crystal & symmetry & case & lab value & theory & remark & result \\
\hline
HfSeTe & - & neutral tellurium vacancy in a sheet, supercell of 36 atoms at an in-plane biaxial strain of +4.8% & - & DFT (PBE) & - & z_max − z_min of the atomic positions 3.398 Å; average nearest-neighbor outward relaxation at the defect site 0.425 Å; displacement d_max of the most displaced host atom 0.446 Å \\
GeSn2N4 & Pm & S substituting for N (site 8 of 8), 1 in 16 & - & PET-OMat-S (machine-learned potential) & - & ΔE_sub 0.67 eV \\
WMoSSe3 & #8 & - & - & GLLB-SC & doubtful & me* 0.60 mₑ \\
alpha-GeS & - & 2D form, 1 ML & GeS (orthorhombic (GeS-type, Pnma)): ionisation energy 5.7 eV (photoemission) & DFT (PBE) & - & E_vac − E_VBM 4.89 eV \\
W3MoS7Te & #8 & 2D form, number of layers: 2 & - & r2SCAN+D3(BJ) & - & reciprocal of the direction-averaged inverse hole effective mass 1.302 mₑ \\
InGaO3 & #148 & (0001)-oriented surface, d_slab = 19.1 Å & - & HSE06@PBE & - & E_vac − E_VBM 7.48 eV \\
FePI & #31 & neutral phosphorus vacancy, 24-atom supercell, referenced to the pure elements & - & SevenNet-0 (machine-learned potential) & - & E_f 1.90 eV \\
α-ThSi2-type SrSi2 & - & (110)-oriented surface, d_slab = 6.2 Å & - & PBE+D3 & - & mean density of states in a window of roughly ±0.2 eV centred on EF 0.345 states/eV per atom \\
BaCaMo2O8 & #82 & - & - & DFT-LDA & doubtful: it includes the strain energy of another functional's geometry & E_form -2.85 eV per atom \\
InN & F-43m & - & InN (wurtzite, P63mc): bulk modulus 144 GPa (X-ray diffraction) & PET-OMat-S+D3(BJ) (machine-learned potential) & - & bulk modulus B 126 GPa \\
SnSiO4 & #65 & neutral silicon vacancy, 24-atom supercell at +1.5% (010) epitaxial strain, {110} in tetragonal indexing & - & DFT (PBEsol) & - & average nearest-neighbor outward relaxation at the defect site 0.252 Å; displacement d_max of the most displaced host atom 0.409 Å \\
Al3Ga3As4Sb2 & #8 & - & - & PBE0 & doubtful: it includes the strain energy of another functional's geometry & enthalpy of mixing ΔH_mix from the Imm2 end members Ga3As2Sb and Al3As2Sb 1.895 meV atom⁻¹ \\
HfZrC & #31 & - & - & DFT-LDA & - & lowest optical-branch frequency at the BZ center (negative for an imaginary mode) 43.64 cm⁻¹ \\
Hf3ZrS8 & #12 & neutral hafnium vacancy (site 2 of 2), periodic cell with 24 atoms & - & r2SCAN meta-GGA & doubtful: the moment doesn't fit the electron count, so bands are partly filled on this k-mesh & cell spin magnetic moment 3.439 Bohr magnetons; largest atomic spin magnetic moment 0.379 Bohr magnetons \\
GeSiO4 & #113 & - & - & PBE+D3(BJ) & - & calculated energy gap 3.05 eV \\
SiC & #119 & bismuth substituting for silicon, biaxial ε∥ = +0.5% on (001), doping level 1/16 & - & DFT (PBE) & doubtful & ΔE_sub 5.73 eV \\